First-principles data

Crystal & Symmetry & Case & experiment & Method & Computed band gap [eV] \\
\hline
2H-zinc monoselenide & - & - & band gap 2.83 eV (wurtzite) & HSE06@PBE & 2.43 \\
ordered Mg0.5Zn0.5Se & Cm & - & - & DFT-PBE & 1.75 \\
B2 VRu & - & strained +1.8% in shear between [001] and [110] & unstrained VRu (CsCl type, Pm-3m): band gap 0 eV (a metal, no gap) & DFT-PBE & 0.00 \\
MgZnSSe & P3m1 & at 6 GPa & - & HSE06@PBE & 3.01 \\
zincblende boron monophosphide & - & uniaxially strained by -0.75% along [111] & unstrained BP (F-43m): band gap 2.0 eV (300 K) & DFT-PBE & 1.16 \\
NaNCO & R3m & - & - & DFT-PBEsol & 4.39 \\
AgTlI2 & I4/mcm & - & - & DFT-HSE06 & 2.19 \\
rutile tin(IV) oxide & P42/mnm & pressure: 12 GPa & SnO2 (tetragonal, P42/mnm) at ambient pressure: band gap 3.6 eV & DFT (LDA) & 1.45 \\
YAlN2 & P3m1 & in the InAlN2 lattice & - & HSE06@PBE & 3.01 \\
K4HgP2 & R-3m & - & - & GLLB-SC & 3.11 \\
SrZn2N2 & P-3m1 & - & band gap 1.6 eV (powder) & TASK & 1.56 \\
ordered W0.5Mo0.5N & Pmm2 & - & - & DFT (LDA) & 0.00 \\
B1 scandium(III) nitride & - & (001) biaxial strain, ε = -2.4% & unstrained ScN (Fm-3m): band gap 0.9 eV & LAK & 0.42 \\
C15 TaV2 & Fd-3m & - & band gap 0 eV (C-15, a metal, no gap) & DFT (LDA) & 0.00 \\
ordered Ga0.5Al0.5N & R3m & uniaxial [1-100] strain of +1%, laterally clamped & - & DFT-PBEsol & 2.55 \\
AlBN2 & P-4m2 & - & - & GW (G0W0 from PBE) & 4.52 \\